Calculated properties

Q: What does MACE-MPA-0 (machine-learned potential) give for Mn2Ni4CdGa (space group R-3m)?
A: The formation energy is -0.14 eV/atom.

Task: estimate the r2SCAN result for rubidium tantalate (space group Amm2).
Answer: formation energy -2.83 eV/atom

Q: What does PBEsol give for CuLa$_{2}$Ba$_{2}$O$_{6}$ (space group I4/mmm)?
A: The formation energy is -2.57 eV/atom.

Task: estimate the PBEsol result for NaScSi2O6 (space group C2/c).
Answer: formation energy -2.93 eV/atom

Q: What does optB88-vdW give for PbSiGe2 (space group P-4m2)?
A: The formation energy is 0.22 eV/atom.

Q: What does PBE give for Co6Pd (space group P-3m1) (remark: doubtful: it includes the strain energy of another functional's geometry)?
A: The formation energy is 0.08 eV/atom.

Q: What does PBEsol give for CoRh (space group R$\bar{3}$m)?
A: The formation energy is 0.09 eV/atom.

Task: estimate the PBE result for HgSr$_{2}$P$_{2}$ (space group Ibam).
Answer: formation energy -0.77 eV/atom

Q: What does PET-OMAD-S (machine-learned potential) give for L12 LiAu$_{3}$?
A: The formation energy is -0.36 eV/atom.

Q: What does LAK give for Ga5AlPSb5 (space group Cm) (remark: doubtful: it includes the strain energy of another functional's geometry)?
A: The formation energy is -0.27 eV/atom.

Q: What does PET-OMat-S (machine-learned potential) give for Ti4RhAl7 (space group Pmmm)?
A: The formation energy is -0.49 eV/atom.

Task: estimate the PBEsol result for K2TiMoO6 (space group P4/mmm).
Answer: formation energy -2.37 eV/atom

Task: estimate the revPBE+D3(BJ) result for AlInAsSb (space group Pm).
Answer: formation energy -0.11 eV/atom

Q: What does PBE give for NiMo$_{4}$Hf$_{6}$Er$_{3}$ (space group P6$_{3}$/mmc)?
A: The formation energy is -0.08 eV/atom.

Task: estimate the r2SCAN result for Cr$_{3}$Te$_{4}$ (space group C2/m) (magnetic ordering: ferromagnetic) (remark: doubtful: it includes the strain energy of another functional's geometry).
Answer: formation energy -0.43 eV/atom

Q: What does SevenNet-0 (machine-learned potential) give for SnSi$_{4}$Ge$_{5}$ (space group I$\bar{4}$m2)?
A: The formation energy is 0.01 eV/atom.

Q: What does r2SCAN give for VZrSiN (space group R3m)?
A: The formation energy is -0.85 eV/atom.

Task: estimate the PBEsol result for CuPt$_{7}$ (space group Fm$\bar{3}$m) (remark: doubtful: it includes the strain energy of another functional's geometry).
Answer: formation energy -0.05 eV/atom

Q: What does LDA give for WNbSi4 (space group C2/m)?
A: The formation energy is -0.49 eV/atom.

Measurements on In2O3 (Ia-3) find a formation enthalpy of -925.8 kJ/mol (298 K, Kubaschewski thermochemical tables).
Q: What does optB88-vdW give for Rh2O3(II)-type indium sesquioxide (remark: doubtful: it includes the strain energy of another functional's geometry)?
A: The formation energy is -1.78 eV/atom.

Task: estimate the LAK result for AgAlSeS (space group I212121).
Answer: formation energy -0.87 eV/atom

Task: estimate the revPBE result for L12 Ni3Fe (space group Pm-3m) (remark: doubtful: it includes the strain energy of another functional's geometry).
Answer: formation energy -0.10 eV/atom

Q: What does PBE+U give for Mn$_{2}$Ba$_{3}$O$_{6}$ (space group R$\bar{3}$c)?
A: The formation energy is -2.61 eV/atom.

Task: estimate the rev-vdW-DF2 result for palladium diselenide (space group Pbca) (remark: doubtful: the cell's symmetry or starting geometry may have kept it from a lower structure).
Answer: formation energy -0.27 eV/atom